Simulation summary

Crystal; Space group; System; Functional; Remark; Result; measured
ordered InSb0.75P0.25; P-43m; +0.75% axial strain in the [110] direction; B3LYP+D3(BJ)-ATM; -; calculated energy band gap 0.69 eV; -
ordered Mg0.5Zn0.5O; R-3m; biaxial ε∥ = -4.5%, (0001) plane; DFT-PBEsol; -; calculated energy band gap 2.79 eV; Mg0.5Zn0.5O (alloy, P63mc): band gap 4.5 eV (film)
RbLaS2 (rubidium lanthanum sulfide); R-3m; -1.6% axial strain in the [0001] direction; PBE+D3(BJ); -; "mh* (harmonic average over directions) 0.695 m₀; ΔE vs. the undeformed cell 1.244 meV atom⁻¹; stress along the uniaxial loading direction (positive for tension) -0.821 GPa"; -
Li2CaSiO4; I-42m; under an applied pressure of 5 GPa; DFT-PBEsol; -; electron band mass 0.51 m₀; -
Mg4Sn2SiGeN8; P1; -; RPBE; -; electron band mass 0.22 m₀; -
ordered Sc0.5Al0.5N; Cm; -3% axial strain in the [001] direction; DFT-PBEsol; -; mh* (harmonic average over directions) 0.749 m₀; -
Fe2Ni intermetallic; P-3m1; biaxial ε∥ = -3.6%, (0001) plane; DFT-PBE; -; magnetic moment 1.89 μB per atom; -
RbYV2O6 (rubidium yttrium vanadium oxide); P4/mmm; -; DFT-PBE; -; ΔHf -2.51 eV atom⁻¹; -
ordered Sn0.5Si0.5O2; C2; +2% axial strain in the [100] direction; DFT-PBE; -; "unit-cell parameter a 5.425 Å; b lattice parameter 9.375 Å; lattice parameter c 9.029 Å; ρ 3.049 g/cm3; mean nearest-neighbour distance 1.708 Å; shortest bond length from Si to its first coordination sphere 1.622 Å"; -
SnZnO2; P4mm; -; PBE+D3; -; volume 17.0 Å³/atom; -
ordered CdS0.2Te0.8; R3m; -; DFT (LDA); -; ΔHf -0.34 eV atom⁻¹; -
TiFeGe (titanium iron germanide); Ima2; -; DFT-PBE; -; calculated gap between occupied and unoccupied bands at the sampled k-points (may overestimate the band gap, reported as 0 below 0.1 eV) 0.00 eV; -
EuAl2Si2 (europium aluminum silicide); P-3m1; +1% axial strain in the [0001] direction; DFT (r2SCAN); -; largest on-site spin moment 6.468 μB; -
InF3 (indium fluoride); Pm-3m; biaxial ε∥ = -3.6%, (001) plane; DFT (LDA); doubtful; mh* (harmonic average over directions) 0.855 m₀; -
Na6SbBi; P-6m2; -; DFT-PBE; -; ΔHf -0.41 eV atom⁻¹; -
LaTe2I2; -; sheet, on the lattice of HfTe2I2; HSE06@PBE; -; calculated energy band gap 0.97 eV; -